Measurements on unstrained CrPt3 (Pm-3m) find a volume of 14.52 Å³/atom (diffraction). When Cu3Au-type CrPt3 (under biaxial strain of -1.5% in the (001) plane) is calculated with HSE06, the volume is 14.7 Å³/atom.
When monoclinic Ag2ZnSiS3Se (Cm) is calculated with MACE-MPA-0 (machine-learned potential), the shear modulus (Hill average) is 17.54 GPa, the Young's modulus (Hill average) is 47.53 GPa, the Poisson's ratio (Hill average) is 0.355, the longitudinal speed of sound in a polycrystal is 4.162 km/s, the transverse speed of sound in a polycrystal is 1.974 km/s and the elastic Debye temperature is 234.8 K.
We ran PBEsol on monoclinic Ca2Ti2SnSiO10 (C2) and found that its volume is 12.3 Å³/atom.
We ran r2SCAN0 on rhombohedral Cd5MgSSe5 (R3) and found that its computed band gap is 2.99 eV.
We ran r²SCAN on Ca2SnS3 (C2/c) (on the lattice of Sr2SnS3) and found that its mean distance to the nearest neighbour is 2.815 Å and its mean distance from the Ca site to its 6 nearest neighbours is 2.985 Å.
When tetragonal LaMgAg (I4/mmm) is calculated with rSCAN, the formation energy is -0.21 eV/atom.
When monoclinic PtSBr2 (P21/m) is calculated with vdW-DF-C09, the volume is 22.8 Å³/atom.
We ran Stillinger-Weber (force field) on trigonal Hg2Zn4S3Se3 (P3m1) (uniaxial strain ∥ [0001]: +1%) and found that its energy relative to the unstrained cell is 0.612 meV/atom and its uniaxial stress, positive in tension is 0.858 GPa.
We ran r²SCAN on TiSiO4 (I-4m2) (remark: doubtful) and found that its hole mass (harmonic mean over directions) is 3.606 m_e.
When cubic Sc4Ni3PtSb4 (P-43m) is calculated with HSE06 (remark: doubtful: the gap is so narrow that the bands may be crossed or inverted), the computed band gap is 0.11 eV.
When trigonal Ta5NbCN2 (P3m1) is calculated with PBEsol, the volume is 13.4 Å³/atom.
We ran rVV10 on tetragonal In2GaF5 (I4mm) (uniaxially strained by +2% along [110], zero transverse strain) (remark: without LO-TO splitting) and found that its highest zone-center phonon frequency is 557 cm-1.
When CaBi2O6 (P-31m) (-1% biaxial strain in the (0001) plane) is calculated with MACE-MPA-0 (machine-learned potential), the lowest optical phonon at the zone centre (negative if imaginary) is 66.41 cm⁻¹.
We ran PET-OMat-S (machine-learned potential) on cubic CaGa3 (Pm-3m) and found that its longitudinal speed of sound in a polycrystal is 3.775 km/s, its transverse speed of sound in a polycrystal is 2.219 km/s and its elastic Debye temperature is 266.9 K.
When AuPbAs (P3m1) is calculated with TM (remark: doubtful), the mean Fermi velocity is 8.835 10⁵ m/s.
We ran MACE-MPA-0 (machine-learned potential) on triclinic Ag2CdGeSe2S2 (P1) and found that its shear modulus (Hill average) is 13.51 GPa, its Young's modulus (Hill average) is 36.93 GPa, its Poisson's ratio (Hill average) is 0.367, its longitudinal speed of sound in a polycrystal is 3.566 km/s, its transverse speed of sound in a polycrystal is 1.635 km/s and its elastic Debye temperature is 186.2 K.
When rhombohedral LaNiCuGa (R3m) (uniaxial strain ∥ [1-100]: -1.5%) is calculated with r²SCAN, the density of states within about 0.2 eV of the Fermi level is 0.668 states/eV per atom, the mean Fermi velocity is 4.104 10⁵ m/s, the energy relative to the unstrained cell is 1.538 meV/atom and the uniaxial stress, positive in tension is -1.797 GPa.
We ran LDA on tetragonal Cu3Ge (I4/mmm) and found that its volume is 12.0 Å³/atom.
We ran PBEsol on Pb2Ge3C (Imm2) and found that its formation energy is 0.50 eV/atom.
When orthorhombic InGa3Al2P6 (C222) is calculated with PET-OMAD-S+D3(BJ) (machine-learned potential), the bulk modulus is 83 GPa.
We ran PBEsol on tetragonal Y10ZnIn (I4/mmm) and found that its bulk modulus is 46 GPa.
We ran EAM (force field) on cubic Zr3W (Pm-3n) and found that its volume is 21.4 Å³/atom.
When cubic ScZrGa4 (F-43m) is calculated with r2SCAN+SOC, the density of states within about 0.2 eV of the Fermi level is 0.397 states/eV per atom.
We ran r²SCAN on rhombohedral BaB2GeO6 (R-3) (uniaxial strain ∥ [0001]: -0.75%) and found that its mean transverse strain is 0.178 %.
When tetragonal In3IrAu2 (P4/mmm) is calculated with MACE-MPA-0 (machine-learned potential) (remark: doubtful: it relaxed to a cell whose proportions differ from the given one's by over 8%), the lowest optical phonon at the zone centre (negative if imaginary) is 22.03 cm⁻¹.
Measurements on unstrained Ta2O5 (Amm2) find a band gap of 4.0 eV (powder, diffuse reflectance). We ran r²SCAN on Ta2O5 (Cmmm) (+1% biaxial strain in the (001) plane) and found that its computed smallest direct gap is 3.337 eV.
We ran r²SCAN on orthorhombic TiV2Ga3 (Cmmm) (uniaxial strain ∥ [010]: -1.2%) and found that its lowest optical phonon at the zone centre (negative if imaginary) is 173.5 cm⁻¹.
When monoclinic CaMg2Al2N4 (Cm) is calculated with LDA, the mean electron effective mass is 0.30 m_e.
We ran DD-RSH-CAM on tetragonal Li7O2Cl3 (I4/mmm) and found that its computed band gap is 8.65 eV.
When Ti2TaAl3 (Cmmm) is calculated with PBEsol+DMFT, the largest lasting moment of a d shell in the paramagnet is 0.206 μB, the largest instantaneous moment of a d shell is 1.632 μB and the mass enhancement of the quasiparticles is 1.165.
When SnSi5 (Cmc21) is calculated with PET-OMAD-S (machine-learned potential), the elastic Debye temperature is 401.5 K.
We ran AM05 on tetragonal TiTaCoAl5 (P4/mmm) (in the TiTaNbAl5 lattice) and found that its net magnetic moment is 0.28 μB/atom.